## W in Im-3m, -1.5% biaxial strain in the (110) plane
EAM (force field) results
volume: 15.2 Å³/atom
measured: unstrained W (Im-3m): volume = 15.85 Å³/atom (298 K, diffraction)

## WO₃ (tungsten oxide) in P4/nmm
r2SCAN results
volume: 14.0 Å³/atom
measured: volume = 13.83 Å³/atom (diffraction)

## PbTe (lead telluride), 2D slab, constrained to the SnTe lattice
LDA results
electron affinity (EA): 3.45 eV

## BeMn2GeO4 in C2221
PBE+U results
formation energy from the elements: -1.96 eV per atom

## intermetallic GdLaAg₄Sn₄ in P4mm, -1% biaxial strain parallel to (110)
PBEsol results
a-axis length: 4.465 Å
cell length c: 11.64 Å
density ρ: 8.605 g/cm³
average nearest-neighbor distance: 2.808 Å
shortest Ag–neighbor distance in the first coordination shell: 2.583 Å
longest Ag bond length in the first coordination shell: 2.789 Å

## Hg₆SSe₄Te in P3m1
Stillinger-Weber (force field) results
bulk modulus: 51 GPa

## TaScGe₂Te₂ in P4mm
PET-OMat-S (machine-learned potential) results
remark: without LO-TO splitting
highest Γ-point phonon frequency: 244 1/cm

## Sc₄O₃S₃ in P2/m
HSE06 results
calculated direct band gap: 1.005 eV

## MoW3Te8 in Pm
LDA results
mean density of states in a window of roughly ±0.4 eV centred on EF: 0.319 states/eV per atom

## CdHg3Te4 in P-43m
r2SCAN results
calculated E_gap: 0.00 eV

## Tl₂Ag₂SnS₄ (thallium silver tin sulfide) in Ibam
PBEsol results
formation energy from the elements: -0.28 eV per atom

## 3C-SiC in F-43m
PET-OMAD-S (machine-learned potential) results
remark: doubtful: it includes the strain energy of another functional's geometry
E − E(Pmm2): -1046 meV per atom